Computed values

| crystal | space group | case | functional | remark | result | observed |
|---|---|---|---|---|---|---|
| brannerite-type ZnV2O6 | C2/m | +3% biaxial strain in the (010) plane | r²SCAN0 | - | calculated energy band gap 4.8 eV | unstrained ZnV2O6 (C2/m): band gap 2.09 eV (powder, diffuse reflectance) |
| Pb4AgAuO6 | Cmcm | at 20 GPa | PBEsol | - | average volume per atom 14 Å³/atom | - |
| yttrium platinum borocarbide | No. 139 | -1% [001] uniaxial strain | HISS+SOC | - | density of states N(E) averaged over approximately E_F ± 0.2 eV 0.247 states/eV per atom | - |
| Cu₂In | No. 62 | - | optPBE-vdW | - | density of states N(E) averaged over approximately E_F ± 0.4 eV 0.267 states/eV per atom | - |
| TiFe2Al | P4/mmm | -0.75% biaxial strain in the (100) plane | WC | - | total magnetic moment per atom 0.0 μ_B/atom | unstrained TiFe2Al (phase not stated): saturation moment per atom 0.0275 μB (4.2 K) |
| MgHg2ZnTe4 | R3m | - | GW (G₀W₀@r²SCAN) | - | calculated smallest direct gap 0.972 eV | - |
| IrNiRaSe₆ | No. 149 | lattice fixed to that of RaIrPtSe₆ | rMS-RPBEl | - | density of states N(E) averaged over approximately E_F ± 0.2 eV 0.447 states/eV per atom | - |
| B₆LaY₂ | No. 166 | (0001)-plane biaxial strain: +1% | PBEsol | - | density of states N(E) averaged over approximately E_F ± 0.2 eV 0.432 states/eV per atom; E_strain 1.826 meV atom⁻¹; mean in-plane stress (negative in compression) 2.356 GPa | - |
| AlBa₄Bi₂InSn₂ | No. 6 | - | PET-OMAD-S (machine-learned potential) | without LO-TO splitting | highest-frequency Γ mode without LO–TO splitting 242 cm⁻¹ | - |
| γ-GaSe | R3m | +1.6% uniaxial strain along [1-100] | HSE06+D3 | - | calculated energy band gap 1.7 eV | unstrained GaSe (R3m): band gap 2.0 eV |
| plutonium antimonide | No. 194 | - | PBEsol | - | total magnetic moment per atom 2.5 μ_B/atom | PuSb (Fm-3m): saturation moment per atom 0.34 μB (single crystal, 5 K, SQUID magnetization) |
| C₄F₁₂O₅Sb₂ | No. 15 | P = 4 GPa | PET-MAD-S 1.6+D3(BJ) (machine-learned potential) | - | lowest zone-centre optic mode frequency (negative when imaginary) 42.61 cm⁻¹ | - |
| AuBiCuSn₂ | No. 156 | - | PBEsol | - | density of states N(E) averaged over approximately E_F ± 0.2 eV 0.445 states/eV per atom | - |
| HfPt₂S₈Sn | No. 12 | - | LAK | - | calculated energy band gap 1.0 eV | - |
| carbon dioxide | No. 136 | P = 0.5 GPa | rVV10 | doubtful: two programs disagree under rVV10 | average volume per atom 13 Å³/atom | CO2 (Pa-3) at ambient pressure: volume 14.82 Å³/atom (150 K, diffraction) |
| MoS₈TiW₂ | No. 156 | - | BEEF-vdW | - | heat of formation -0.9 eV/atom | - |